First-principles data

| Compound | Symmetry | System | Method | Remark | Result | experimental value |
|---|---|---|---|---|---|---|
| ordered In₀.₇₅Ga₀.₂₅P₀.₅Sb₀.₅ | R3m | - | vdW-DF2 | doubtful: it includes the strain energy of another functional's geometry | formation energy -0.10 eV/atom | - |
| KIrS2 | R-3m | (11-20) surface, 9.3 Å film | LDA | - | ionization energy 3.65 eV | - |
| Hg3 S1 Se2(100) surface | Cmc2₁ | t_film = 6.4 Å | Stillinger-Weber (force field) | - | surface energy 0.54 J/m2 | - |
| In1 Mg1 Sc2 | Pmmm | neutral In vacancy defect, 32-atom supercell | r2SCAN | - | density of states within about 0.4 eV of the Fermi level 0.911 states/eV per atom | - |
| Nb1 S4 W1 | R3m | - | GFN1-xTB (tight binding) | - | density of states within about 0.4 eV of the Fermi level 0.504 states/eV per atom | - |
| Ge1 Ni6 Te2 | I4mm | - | PBEsol | without LO-TO splitting | highest zone-center phonon frequency 281 cm-1 | - |
| LiSnBr3 | Cmc21 | sheet, 2 layers | HSE12 | - | theoretical smallest direct gap 3.915 eV | - |
| Co1 Ge1 Nb1(110) surface | F-43m | t_film = 10.0 Å | PBEsol | - | electron affinity 4.26 eV | - |
| delafossite ScCuO₂ | R-3m | Mn substitutional on Sc, 1-in-13 replacement | DD-RSH-CAM | doubtful: the run may have ended in a false, metastable or unconverged electronic or spin state | theoretical widest gap near the Fermi level 2.069 eV; theoretical gap between filled and empty levels 0.000 eV; largest spin moment on one atom 4.399 μB | undoped ScCuO2 (3-layer polytype, R-3m): optical gap 3.88 eV (powder, UV-vis absorption spectra) |
| Ge1 La1 O5 Sc1 | C2/c | S substitutional on O (site 1 of 3), with 5% sulfur | HSE06 | - | theoretical widest gap near the Fermi level 3.881 eV; theoretical gap between filled and empty levels 3.881 eV | - |
| Al3 In4 Sb7 | Cm | Sn substitutional on Sb (site 5 of 7), 1-in-21 replacement | PBEsol | doubtful | substitution energy 0.65 eV | - |
| Mg2 Ni1 O4 | Imma | Pt substitutional on Ni, 1-in-4 replacement | evGW0@r2SCAN | - | theoretical widest gap near the Fermi level 2.425 eV; theoretical gap between filled and empty levels 2.425 eV | - |
| TiMoSi | Pnma | Pt substituting for Mo, 1 in 8 | r2SCAN | - | substitution energy -0.19 eV | - |
| Bi2 Cs2 Lu2 S1 | I4/mmm | neutral Bi vacancy defect, 35-atom cell, μ_i = μ_i(pure element) | rMS-RPBEl | doubtful: it includes the strain energy of another functional's geometry | formation energy 2.10 eV | - |
| As1 Cu1 Li2 S4 | I-42m | - | r2SCAN | - | theoretical widest gap near the Fermi level 1.127 eV; theoretical gap between filled and empty levels 1.127 eV | - |
| bismuth indate(11-20) surface | R3c | t_film = 11.7 Å | vdW-DF3-opt1 | doubtful: it includes the strain energy of another functional's geometry | surface energy 1.13 J/m2 | - |
| As1 Ga5 In2 P6 | P1 | Al substitutional on In (next to 2 As and 2 P), 1-in-4 replacement | HSE12s | - | theoretical widest gap near the Fermi level 2.144 eV; theoretical gap between filled and empty levels 2.144 eV | - |
| Se1 Ta1 Te1 | P3m1 | - | r2SCAN+D3(BJ) | - | volume 24.5 Å³/atom | - |
| MnP-type platinum monosilicide(001) surface | - | t_film = 8.9 Å | PBEsol | - | theoretical band gap 0.00 eV | bulk PtSi (B31, Pnma): band gap 0 eV (a metal, no gap) |
| Co3Si2Ge2 | Cm | - | HSE06 | - | density of states within about 0.4 eV of the Fermi level 0.450 states/eV per atom | - |
| ZrICl | Cm | - | r2SCAN+D3(BJ) | - | lattice constant a 14.93 Å; lattice constant b 3.570 Å; lattice constant c 6.450 Å; density 4.913 g/cm³; mean distance to the nearest neighbour 2.727 Å; mean distance from Cl to its 3 nearest neighbours 2.659 Å | - |
| Pb3S2Se | P21/m | (010) surface, 6.0 Å film | HSE06 | - | theoretical band gap 2.14 eV | - |
| Dy1 In5 Pd1 Y2 | Amm2 | - | MACE-MPA-0 (machine-learned potential) | - | shear modulus (Hill average) 32.60 GPa; Young's modulus (Hill average) 82.92 GPa; highest zone-centre vibration of the computed cell 147.6 cm⁻¹; energy of mixing from Y3PdIn5 and Dy3PdIn5 in the P-62m structure 0.159 meV/atom; Poisson's ratio (Hill average) 0.272; longitudinal speed of sound in a polycrystal 3.685 km/s | - |
| RhNi4Al5 | P4/mmm | - | r2SCAN | - | volume 12.1 Å³/atom | - |
| Au1 Fe1 Sb4(001) surface | P2₁/c | t_film = 12.9 Å | r2SCAN | - | surface energy 0.57 J/m2 | - |
| Ag8 Au1 | I4/mmm | - | r2SCAN | - | formation energy -0.03 eV/atom | - |
| As3 Cl3 S2 Se1 | R3 | - | r2SCAN+D3(BJ) | - | volume 22.9 Å³/atom | - |
| NbPt3 | Pmmn | (100) surface, 4.6 Å film | r2SCAN | - | density of states within about 0.2 eV of the Fermi level 0.870 states/eV per atom | - |
| ordered Cd₀.₅Hg₀.₅S(11-20) surface | P3m1 | t_film = 8.3 Å | r2SCAN | - | electron affinity 4.32 eV | - |
| Ge1 I2 La2 | P-3m1 | free-standing 2D crystal, N = 3 layers | PBEsol+D3 | - | electron affinity 4.57 eV | - |
| strontium nitride fluoride(001) surface | Fd-3m | t_film = 10.6 Å | r2SCAN | - | theoretical smallest direct gap 1.145 eV | - |
| Ge1 Mg5 O8 Zn1 | Immm | - | rigid-ion Morse (force field) | - | transverse speed of sound in a polycrystal 4.522 km/s; elastic Debye temperature 692.5 K | - |